First-principles data

Experimentally, unstrained SiSe2 (phase not stated) has a band gap of 2.4 eV. Calculations on SiSe2 in I-42d (+1.2% biaxial strain in the (001) plane) with PBEsol yield a calculated band-gap energy of 2.29 eV.
With PBEsol, we obtain for Au2BaGa in R-3m (on the lattice of BaCu2Ga) a DOS within ~0.2 eV of E_F of 0.467 states/eV per atom, a mean Fermi speed of 6.999 10⁵ m/s, a directionally averaged bare plasma frequency of 5.936 eV, a basal-plane Drude plasma energy ħω_p of 6.870 eV, a bulk resistivity × MFP, directional mean of 12.12 10⁻¹⁶ Ω m² and a basal-plane ρλ of 9.429 10⁻¹⁶ Ω m².
With r2SCAN+D3(BJ)-ATM, we obtain for WAl in P4/nmm a DOS within ~0.4 eV of E_F of 0.459 states/eV per atom, a directionally averaged bare plasma frequency of 4.581 eV, a basal-plane Drude plasma energy ħω_p of 5.184 eV, a bare c-axis plasma frequency ω_p,c of 3.035 eV, a bulk resistivity × MFP, directional mean of 13.90 10⁻¹⁶ Ω m² and a basal-plane ρλ of 10.95 10⁻¹⁶ Ω m².
Calculations on Mo3Cr in Immm (+2% biaxial strain in the (001) plane) with r2SCAN yield a DOS within ~0.2 eV of E_F of 0.635 states/eV per atom, a mean Fermi speed of 6.241 10⁵ m/s, an energy relative to the unstrained structure of 14.49 meV per atom and an average in-plane normal stress (+ tensile, − compressive) of 7.658 GPa.
With HSE06, we obtain for PtNiAl2 in P4/mmm a DOS within ~0.2 eV of E_F of 0.280 states/eV per atom and a mean Fermi speed of 9.252 10⁵ m/s.
Calculations on Ag2CuIn in I4/mmm with PET-OMat-S (machine-learned potential) yield a frequency of the lowest Γ-point optical mode (negative values denote imaginary frequencies) of 67.41 cm⁻¹.
In experiments on unstrained BaCO3 (Pnma), the volume is 15.22 Å³/atom (diffraction). With HSEsol, we obtain for BaCO3 in R3m (-1% biaxial strain in the (0001) plane) a volume per atom of 14.6 Å³ per atom.
With PBEsol, we obtain for Ga2LiNaSe4 in I-4 a static k value of 8.9.
With HSE06, we obtain for MoTa2Ti in F-43m a DOS within ~0.2 eV of E_F of 1.216 states/eV per atom and a mean Fermi speed of 5.423 10⁵ m/s.
With PET-OMat-S (machine-learned potential), we obtain for S6SnTaTi in P3m1 (remark: doubtful: it includes the strain energy of another functional's geometry) an E_form of -0.86 eV per atom.
Calculations on CdSnGeO2Br2 in Cm with rVV10 yield an orientationally averaged effective hole mass (harmonic average) of 1.184 m_e and a highest Gamma-point phonon wavenumber of the calculated cell of 464.1 cm⁻¹.
Calculations on Ta2Co in I4/mcm with LDA yield a DOS within ~0.2 eV of E_F of 0.798 states/eV per atom.